Q: What does PBE give for a sheet of MgZnBr4?
A: The theoretical min. direct gap is 3.944 eV.

Q: What does PBEsol give for PbSn4Se5 (I4/mmm) (+1.2% biaxial strain in the (001) plane)?
A: The out-of-plane strain ε_⊥ for the (001) orientation is -0.192 %.

Task: estimate the AM05 result for half-Heusler MgCuSb (F-43m) (-0.75% biaxial strain in the (001) plane).
Answer: near-Fermi-level density of states (DOS, window half-width ≈ 0.2 eV) 0.139 states/eV per atom, E_strained − E_unstrained 0.869 meV/atom and half-trace of the in-plane stress tensor (compression negative) -0.927 GPa

Task: estimate the rev-vdW-DF2 result for Al2B4N3As3 (Amm2).
Answer: heat of formation -0.07 eV per atom

Task: estimate the r2SCAN result for Ba2VRuO6 (P4/mmm) (+2.4% shear strain between [100] and [001]) (remark: doubtful).
Answer: total magnetic moment per atom 0.20 μB/atom

Task: estimate the r2SCAN result for Zr3Sn (Fm-3m).
Answer: near-Fermi-level density of states (DOS, window half-width ≈ 0.2 eV) 1.505 states/eV per atom and Fermi velocity averaged over the Fermi surface 2.279 10⁵ m/s

Task: estimate the PBE result for Li2Al2SiGe3O12 (P1).
Answer: theoretical band gap 3.61 eV

Task: estimate the PBEsol result for Pb6ZnSe7 (R-3m) (+3.6% uniaxial strain along [0001]).
Answer: E_strained − E_unstrained 5.158 meV/atom and uniaxial stress (tension positive) 1.761 GPa

Q: What does PBE+U give for LiGd4Sn15 (R-3m)?
A: The maximum local spin moment is 6.940 Bohr magnetons.

Task: estimate the PBE result for Mg5Hg3S4Se4 (R3m) (-3% biaxial strain in the (0001) plane).
Answer: volume per atom 25.4 Å³/atom

Q: What does PBE give for RhCo4Ag (P-6)?
A: The heat of formation is 0.22 eV per atom.

Q: What does LDA give for antifluorite sodium telluride?
A: The theoretical band gap is 2.07 eV.

Q: What does PBE give for CoNiCu2 (Imm2) (+3% uniaxial strain along [001], other dimensions held)?
A: The near-Fermi-level density of states (DOS, window half-width ≈ 0.2 eV) is 1.008 states/eV per atom, the Fermi velocity averaged over the Fermi surface is 2.589 10⁵ m/s, the spin polarization P close to the Fermi level is -64.58 % and the maximum local spin moment is 1.623 Bohr magnetons.

Task: estimate the PBE+D3(BJ) result for orthorhombic magnesium silicon nitride (-1.2% biaxial strain in the (010) plane).
Answer: theoretical band gap 4.33 eV
When unstrained MgSiN2 (wurtzite-type superstructure, orthorhombic, Pna21) is measured, the band gap is 5.6 eV (powder, X-ray absorption and emission spectroscopy).

Q: What does PET-OMat-S (machine-learned potential) give for Cs2MnNiI6 (P-3m1) (-3.6% uniaxial strain along [1-100])?
A: The E_strained − E_unstrained is 2.258 meV/atom and the uniaxial stress (tension positive) is -0.574 GPa.

Task: estimate the SCAN result for Cd3HgZn2Te6 (P3m1) (at 1.5 GPa).
Answer: hole effective mass m_h* harmonically averaged over directions 0.152 m₀

Task: estimate the PBEsol result for tetragonal barium peroxide (I4/mmm) (+2% uniaxial strain along [100], other dimensions held).
Answer: average electron effective mass 0.57 m₀

Task: estimate the MS2 result for SrMgCl4 (R-3m).
Answer: theoretical band gap 4.46 eV

Task: estimate the WC result for Pt2CoNi2Al5 (C2/m) (+1.6% uniaxial strain along [010], other dimensions held).
Answer: near-Fermi-level density of states (DOS, window half-width ≈ 0.2 eV) 0.429 states/eV per atom

Q: What does LDA give for indium monosulfide (C2/m) (remark: without LO-TO splitting)?
A: The highest optical phonon frequency at Γ is 299 cm-1.
When InS (Pnnm) is measured, the highest zone-centre phonon is 317.6 cm⁻¹ (single crystal, 300 K, Raman scattering).

Task: estimate the PBE result for thortveitite (scandium disilicate) (C2/m) (-2% biaxial strain in the (001) plane).
Answer: volume per atom 11.6 Å³/atom
As measured, unstrained Sc2Si2O7 (C2/m) has a volume of 11.47 Å³/atom (diffraction).

Task: estimate the revPBE result for silicon carbide (Imm2).
Answer: heat of formation 0.46 eV per atom
Measurements on SiC (phase not stated) find a formation enthalpy of -15 kcal/mol (298 K).

Task: estimate the PBE result for GaAlPSb (R3m) (remark: doubtful: the gap is so narrow that the bands may be inverted).
Answer: average electron effective mass 0.14 m₀

Task: estimate the PBE result for In2Ga2N3As (Pm).
Answer: volume per atom 16.5 Å³/atom

Q: What does PBEsol give for Ag4OI2 (I4/mmm) (on the lattice of Na4OI2) (remark: doubtful)?
A: The near-Fermi-level density of states (DOS, window half-width ≈ 0.2 eV) is 0.069 states/eV per atom.

Q: What does LDA give for Li2SeO (P63mc)?
A: The volume per atom is 12.5 Å³/atom.

Q: What does PBEsol give for HgFe2S4 (Fd-3m)?
A: The heat of formation is -0.36 eV per atom.

Task: estimate the PBE result for a sheet of vanadium dioxide.
Answer: work function Φ 7.66 eV

Q: What does PBE give for strontium cerate (P3m1) (remark: without LO-TO splitting)?
A: The highest optical phonon frequency at Γ is 496 cm-1.

Task: estimate the PBE result for KAgIn2S4 (I-4).
Answer: hole effective mass m_h* harmonically averaged over directions 2.336 m₀

Task: estimate the r2SCAN result for L12 MnPt3 (at 3 GPa).
Answer: volume per atom 14.8 Å³/atom
As measured, MnPt3 (Pm-3m) at ambient pressure has a volume of 14.83 Å³/atom (diffraction).

Q: What does HSE06 give for HfSnO4 (P-4m2) (on the lattice of HfTiO4)?
A: The theoretical min. direct gap is 3.891 eV.